DFT results

r²SCAN predicts that SnSe (tin monoselenide) [P-6m2, No. 187] has an elastic tensor component C13 of 36.99 GPa, an elastic tensor component C33 of 129.8 GPa, an elastic tensor component C44 of 16.50 GPa, a Poisson's ratio from the Hill-averaged bulk and shear moduli of 0.388, a polycrystalline longitudinal elastic wave velocity vl of 3.175 km s⁻¹ and an aggregate shear-wave velocity VS of 1.360 km s⁻¹. Measurements on SnSe (Pnma) find a longitudinal speed of sound of 2730 m/s (ultrasonic pulse echo) and a transverse speed of sound of 1250 m/s (ultrasonic pulse echo). Measurements on SnSe (α, Pnma) find a Poisson's ratio of 0.22.
r²SCAN predicts that In2Al3AsP4 [R3m, No. 160] ((0001) in-plane biaxial strain of -0.8%) has an electron effective mass m* of 0.35 mₑ.
r²SCAN predicts that V3Fe4 intermetallic [I4/mmm, No. 139] (+2% biaxial (001) strain at constant perpendicular cell length) (remark: doubtful) has a mean density of states in a window of roughly ±0.2 eV centred on EF of 0.465 states/eV per atom, a DOS spin polarization near EF of -6.60 % and a maximum local spin moment of 2.506 Bohr magnetons.
PET-MAD-S 1.6 (machine-learned potential) gives MgHf3C [Pm-3m] a volume per atom of 18.5 A^3/atom.
GGA-PBEsol gives ordered AmAs0.25P0.75 [Pm-3m, No. 221] (remark: doubtful) a mean density of states in a window of roughly ±0.2 eV centred on EF of 1.592 states/eV per atom.
r²SCAN predicts that C49 TiSi2 [Cmcm] has a cell length a of 3.528 Å, a cell parameter along the b axis of 13.51 Å, a length of lattice vector c of 3.565 Å, a D_calc of 4.066 g/cm3 and an average nearest-neighbour interatomic distance of 2.489 Å. Measurements on it find a density of 3.85 g/cm³ (C49, X-ray). Measurements on TiSi2 (Cmcm) find a = 3.55, b = 13.49, c = 3.55 Å (film, X-ray diffraction, on the paper's own axes).
GAM predicts that the hafnium cobalt nickel germanide Hf4CoNi3Ge4 [I-42m, No. 121] (+2% biaxial (001) strain at constant perpendicular cell length) has a mean density of states in a window of roughly ±0.4 eV centred on EF of 0.652 states/eV per atom.
MEAM (force field) gives Co3Ni intermetallic [I4/mmm, No. 139] an incompressibility of 206 GPa.
DFT-LDA predicts that C4N5Se3 [P-1, No. 2] ((001) in-plane biaxial strain of +2%) has a calculated band gap of 0.00 eV.
r2SCAN+rVV10 predicts that the magnesium tungsten selenide MgWSe4 [P2/c, No. 13] (remark: doubtful: it includes the strain energy of another functional's geometry) has an E_f of -0.52 eV atom⁻¹.
r²SCAN gives VNbCN [C2/m, No. 12] (at 3 gigapascals) a mean density of states in a window of roughly ±0.2 eV centred on EF of 0.356 states/eV per atom.
GGA-PBEsol gives NbRu2Co intermetallic [Pmm2, No. 25] a calculated band gap of 0.00 eV.
G0W0+BSE predicts that Na2H4InO4Br [P4/nmm, No. 129] has an Eb (lowest direct exciton) of 1.196 eV, a lowest optically allowed excitonic transition energy of 5.119 eV and a refractive index at 589 nm including excitonic effects of 1.671.
mBEEF gives the strontium osmium rhodium oxide Sr2OsRhO6 [R-3, No. 148] (remark: doubtful: it includes the strain energy of another functional's geometry) an E_f of -1.92 eV atom⁻¹.
HSE gives SrFeSb2O6 [R3, No. 146] (remark: doubtful: the run may have ended in a false, metastable or unconverged electronic or spin state) an E_f of -1.65 eV atom⁻¹.
r²SCAN gives Zr8C4O [P-4m2, No. 115] a cell length a of 4.636 Å, a length of lattice vector c of 9.585 Å, a D_calc of 6.398 g/cm3, an average nearest-neighbour interatomic distance of 2.278 Å, a min. C–1NN distance of 2.205 Å and a maximum distance from C to its first-shell neighbors of 2.331 Å.